| crystal | symmetry | case | measured | method | remark | result |
|---|---|---|---|---|---|---|
| SnSe (stannous selenide) | - | freestanding sheet | - | PET-OMat-S (machine-learned potential) | without LO-TO splitting | maximum zone-center phonon frequency (no LO-TO splitting) 194 cm⁻¹ |
| Ge5Si9 | R3m | -3% biaxial strain in the (10-10) plane | - | MACE-MPA-0 (machine-learned potential) | - | volume 20.5 Å³ per atom |
| ordered HgS0.8Se0.2 | #160 | - | - | DFT (PBE) | - | ΔHf -0.13 eV/atom |
| Cd2TeSe | Cm | -3% uniaxial strain along [010] | - | PET-MAD-S 1.6 (machine-learned potential) | - | strain energy Es 3.532 meV/atom; longitudinal stress in uniaxial tension (+) or compression (−) -1.212 GPa |
| SnSi2Ge3 | #119 | ε_biax = +0.75% in the (001) plane | - | GFN1-xTB (tight binding) | - | lowest optical-branch frequency at the BZ center (negative for an imaginary mode) 47.48 cm⁻¹ |
| GeSi5C6 | #156 | - | - | DFT (PBEsol) | - | ΔHf -0.16 eV/atom |
| ScLaInAlO6 | R3 | - | - | DFT (LDA) | - | calculated direct gap Eg,dir 3.028 eV |
| ordered Hf0.2Ti0.8N | #166 | - | - | DFT (PBEsol) | - | density of states within about 0.2 eV of the Fermi energy 0.417 states/eV per atom |
| TiBr4 (titanium(IV) bromide) | #15 | ε_biax = -1.2% in the (001) plane | unstrained TiBr4 (Pa-3): volume = 35.67 Å³/atom (diffraction) | PBE+D3(BJ) | - | volume 28.5 Å³ per atom |
| rock-salt columbium carbide | - | - | - | DFT (PBEsol) | - | density of states within about 0.2 eV of the Fermi energy 0.360 states/eV per atom; mean magnitude of the group velocity on the Fermi surface 8.196 10⁵ m/s |
| Sc2TiSiO7 | #8 | uniaxial strain ∥ [100]: +0.5% | - | MACE-MPA-0 (machine-learned potential) | - | volume 12.7 Å³ per atom |
| PtAu | #123 | +1% biaxial strain parallel to (110), zero out-of-plane strain | - | DFT (PBEsol) | without LO-TO splitting | maximum zone-center phonon frequency (no LO-TO splitting) 167 cm⁻¹ |